- As2Se3 (C2/m), -1% biaxial strain in the (100) plane: PET-OMat-S+D3(BJ) (machine-learned potential) volume 23 Å³ per atom [lab value: unstrained As2Se3 (C2/m): volume = 23.13 Å³/atom (diffraction)]
- YAl2Si2 (P-3m1): DFT (PBEsol) density of states within about 0.2 eV of the Fermi level 0.323 states/eV per atom, Drude plasma energy (mean over directions) 4.680 eV, Drude plasma energy (in the basal plane) 5.602 eV, Drude plasma energy (along c) 1.718 eV, resistivity times mean free path, ρλ (mean over directions) 17.21 10⁻¹⁶ Ω m², resistivity times mean free path, ρλ (in the basal plane) 12.22 10⁻¹⁶ Ω m²
- HfGe3O8 (Immm): MACE-MPA-0 (machine-learned potential) volume 10 Å³ per atom
- Li2AgCl3 (No. 71): DFT (PBEsol) lattice constant a 3.672 Å, lattice constant b 5.237 Å, lattice constant c 11.19 Å, density 3.521 g/cm³, mean distance to the nearest neighbour 2.543 Å, shortest distance from Li to its first shell of neighbours 2.505 Å
- AuCu3-type YIn3 (Pm-3m): vdW-DF-cx density of states within about 0.2 eV of the Fermi level 0.435 states/eV per atom, mean Fermi velocity 7.435 10⁵ m/s, shear modulus (Hill average) 30.44 GPa, Young's modulus (Hill average) 78.40 GPa, elastic constant C11 97.58 GPa, elastic constant C12 43.49 GPa
- TiVO4 (No. 113), +0.5% biaxial strain in the (001) plane: CHGNet 0.3.0 (machine-learned potential) volume 11 Å³ per atom
- CdS (No. 186), on the lattice of CdSe: DFT (PBE) lowest optical phonon at the zone centre (negative if imaginary) 45.95 cm⁻¹
- Na2MoO4 (Fd-3m), +2% biaxial strain in the (001) plane: DFT (PBEsol) volume 14 Å³ per atom [lab value: unstrained Na2MoO4 (Fd-3m): volume = 13.50 Å³/atom (298 K, diffraction)]
- HfSiSe (No. 129): hybrid DFT (HSE06) calculated band gap 0.0 eV
- PbCdSeTe (No. 156): DFT-LDA hole mass (harmonic mean over directions) 0.347 m_e
- zinc-blende Si0.5Ge0.5 (No. 216): MS2 (remark: doubtful: it includes the strain energy of another functional's geometry) energy relative to the R-3m structure 19.43 meV/atom
- HfGe2Si3N8 (No. 5): DFT (PBEsol) mean electron effective mass 0.44 electron masses
- CSi3 (No. 115): DFT (PBE) (remark: without LO-TO splitting) highest zone-center phonon frequency 612 cm⁻¹
- ordered GaP0.25As0.25Sb0.5 (No. 156), on the lattice of In4PAsSb2: hybrid DFT (HSE06) (remark: doubtful: the step to a band edge, which was taken from another method's bands, may not hold here) calculated band gap 0.0 eV
- ordered Si0.5Ge0.5O2 (No. 119): DFT (PBE) formation energy -2.0 eV per atom
- TiO2 (No. 154): DFT (PBE) volume 20 Å³ per atom [lab value: TiO2 (P42/mnm): volume = 10.41 Å³/atom (diffraction)]
- ordered In0.5Ga0.5S0.75Se0.25 (No. 156), +1.5% biaxial strain in the (0001) plane: HSE06@PBE calculated band gap 1.3 eV
- MnNiS2 (No. 166): MACE-MPA-0 (machine-learned potential) elastic constant C44 42.56 GPa, Poisson's ratio (Hill average) 0.292, longitudinal speed of sound in a polycrystal 5.164 km/s, transverse speed of sound in a polycrystal 2.801 km/s, elastic Debye temperature 378.5 K
- monoclinic LiBO2, -1.5% uniaxial strain along [001]: revTPSS calculated band gap 5.9 eV [lab value: unstrained LiBO2 (P21/c): optical gap = 7.56 eV (vacuum-UV transmission cutoff)]
- VW2GeSi5 (No. 107): DFT (r2SCAN) formation energy -0.3 eV per atom
- NbN (No. 109): MACE-MPA-0 (machine-learned potential) elastic constant C44 157.7 GPa, Poisson's ratio (Hill average) 0.302, longitudinal speed of sound in a polycrystal 8.407 km/s, transverse speed of sound in a polycrystal 4.477 km/s, elastic Debye temperature 669.6 K [lab value: NbN (hexagonal epsilon-NbN, P63/mmc): Poisson's ratio = 0.272 (ceramic, 300 K, ultrasonic interferometry), longitudinal speed of sound = 8.77 km/s (ceramic, 300 K, ultrasonic interferometry), transverse speed of sound = 4.91 km/s (ceramic, 300 K, ultrasonic interferometry); NbN (phase not stated): Debye temperature = 309 K]
- K2RbScCl6 (No. 225): PET-MAD-S 1.6 (machine-learned potential) formation energy -2.3 eV per atom
- RhSi (No. 14), -1% biaxial strain in the (100) plane: DFT (PBE) longest distance from Si to its first shell of neighbours 2.825 Å, strain normal to the (100) plane 0.823 %
- CoCuSi2 (Pmc21), +2.25% biaxial strain in the (001) plane: PET-OMAD-S (machine-learned potential) volume 12 Å³ per atom